Q: What does r2SCAN give for TiVO<sub>4</sub> (space group P2<sub>1</sub>/m)?
A: The calculated band gap E<sub>g</sub> is 0.69 eV.

Task: estimate the optB88-vdW result for ZrPd<sub>5</sub> (space group F-43m).
Answer: calculated band gap E<sub>g</sub> 0.00 eV

Task: estimate the LDA result for Sn<sub>3</sub>Si<sub>3</sub>P<sub>8</sub> (space group P-6).
Answer: calculated band gap E<sub>g</sub> 0.00 eV

Q: What does PBE+rVV10L give for arsenic (space group Pm-3m)?
A: The calculated band gap E<sub>g</sub> is 0.00 eV.
In the lab, As (grey amorphous) shows a band gap of 1.2 eV (300 K).

Q: What does LDA give for RbCr<sub>2</sub>O<sub>6</sub> (space group Fd-3m)?
A: The calculated band gap E<sub>g</sub> is 0.00 eV.

Task: estimate the PBE+D3 result for CdZn3S4 (space group P3m1).
Answer: calculated band gap E<sub>g</sub> 1.53 eV
Measurements on Cd0.25Zn0.75S (alloy, P63mc) find a band gap of 3.2 eV (film, optical absorption).

Task: estimate the GW (G₀W₀@PBE) result for sphalerite (zinc sulfide) (under biaxial strain of +3% in the (001) plane).
Answer: calculated band gap E<sub>g</sub> 2.89 eV
In experiments on unstrained ZnS (sphalerite, F-43m), the band gap is 3.6 eV.

Task: estimate the PBEsol result for MgZn<sub>2</sub>S<sub>2</sub>Se (space group P3m1).
Answer: calculated band gap E<sub>g</sub> 1.56 eV

Task: estimate the PBEsol result for BaHfZn<sub>2</sub> (space group P4/mmm) ([110] axis strained by +2%, remaining dimensions unchanged).
Answer: calculated band gap E<sub>g</sub> 0.00 eV

Task: estimate the LDA result for Al<sub>2</sub>B<sub>3</sub>N<sub>4</sub>As (space group Cm) (at p = 4.5 GPa).
Answer: calculated band gap E<sub>g</sub> 0.00 eV

Task: estimate the SCAN result for Al<sub>2</sub>PAs (space group Pmn2<sub>1</sub>) (biaxially strained by +1.6% in the (001) plane, cell otherwise fixed).
Answer: calculated band gap E<sub>g</sub> 1.96 eV

Q: What does GW (G₀W₀@PBE) give for BeZnS2 (space group P3m1)?
A: The calculated band gap E<sub>g</sub> is 4.41 eV.

Q: What does r2SCAN give for Pd<sub>4</sub>FePt<sub>3</sub> (space group I4/mmm)?
A: The calculated band gap E<sub>g</sub> is 0.00 eV.

Task: estimate the r2SCAN+rVV10 result for PbOS (space group P4/nmm).
Answer: calculated band gap E<sub>g</sub> 0.00 eV

Q: What does WC give for IrCo2NiAl4 (space group Pmm2)?
A: The calculated band gap E<sub>g</sub> is 0.00 eV.

Task: estimate the PBEsol result for hafnium germanate (space group Cmmm) (at the lattice parameters of TiGeO<sub>4</sub>).
Answer: calculated band gap E<sub>g</sub> 1.97 eV

Q: What does PBE give for In<sub>5</sub>PAs<sub>4</sub> (space group I-4) (uniaxial strain ε = -1% along [100])?
A: The calculated band gap E<sub>g</sub> is 0.00 eV.

Q: What does HSE06@PBE give for KAgPdBr4 (space group Pmmm)?
A: The calculated band gap E<sub>g</sub> is 2.10 eV.

Task: estimate the HSE06@PBE result for β-NaFeO2-type magnesium silicon nitride.
Answer: calculated band gap E<sub>g</sub> 5.51 eV
In experiments on MgSiN2 (Pna21), the band gap is 5.6 eV (X-ray emission and absorption).

Q: What does SCAN give for Mo (space group Fm-3m)?
A: The calculated band gap E<sub>g</sub> is 0.00 eV.
Measurements on Mo (phase not stated) find a band gap of 0 eV (a metal, no gap).

Q: What does PBE0@PBE give for Si<sub>2</sub>GeO<sub>6</sub> (space group C222) (uniaxial strain ε = +2% along [100])?
A: The calculated band gap E<sub>g</sub> is 7.31 eV.

Task: estimate the PBEsol result for In<sub>3</sub>GaP<sub>4</sub> (space group Cmmm).
Answer: calculated band gap E<sub>g</sub> 0.00 eV
Experiment gives In0.75Ga0.25P (P63mc) a band gap of 1.6 eV (nanostructure, 10 K, photoluminescence assigned to band-to-band emission).

Q: What does HSE06@PBE give for Al4P3As (space group Pmm2)?
A: The calculated band gap E<sub>g</sub> is 2.04 eV.

Q: What does HSE06 give for CaSnCl<sub>4</sub> (space group P4/nmm)?
A: The calculated band gap E<sub>g</sub> is 3.78 eV.